[PET-MAD-S 1.6 (machine-learned potential)] CuY3N in Pm-3m: GH = 51.35 GPa, polycrystalline Young's modulus (Hill) = 128.2 GPa, C11 = 161.2 GPa, C12 = 46.49 GPa, C44 = 47.69 GPa, VRH Poisson's ratio = 0.248
[MACE-MPA-0 (machine-learned potential)] AuSn2 in Pnnm (remark: doubtful: it relaxed to a cell whose proportions differ from the given one's by over 8%; without LO-TO splitting): ω_max(Γ) = 147 1/cm
[HSE06] C49 titanium disilicide, (100) plane strained biaxially by +1%: cell volume per atom = 14.2 Å3/atom [observed: unstrained TiSi2 (Fddd): volume 14.14 Å³/atom (diffraction)]
[PET-OMat-S (machine-learned potential)] Sc6Co3In2Ga in Cmmm: vt (polycrystal) = 2.978 km s⁻¹, Debye temperature from elastic constants = 373.8 K
[PBEsol] Co10SiGe in Imm2 (remark: doubtful: it relaxed to a cell whose proportions differ from the given one's by over 8%): net spin moment = 1.07 μB/atom
[PBEsol] hexagonal lithium phosphide: calculated E_gap = 0.59 eV
[r²SCAN] 3R-LaCuO2, ε_[11-20] = +3%, uniaxial (remark: without LO-TO splitting): ω_max(Γ) = 650 1/cm [observed: unstrained LaCuO2 (3-layer polytype, R-3m): highest zone-centre phonon 652 cm⁻¹ (powder, Raman)]
[r²SCAN] Mo7Rh in P4/mmm: density of states N(E) averaged over approximately EF ± 0.2 eV = 1.006 states/eV per atom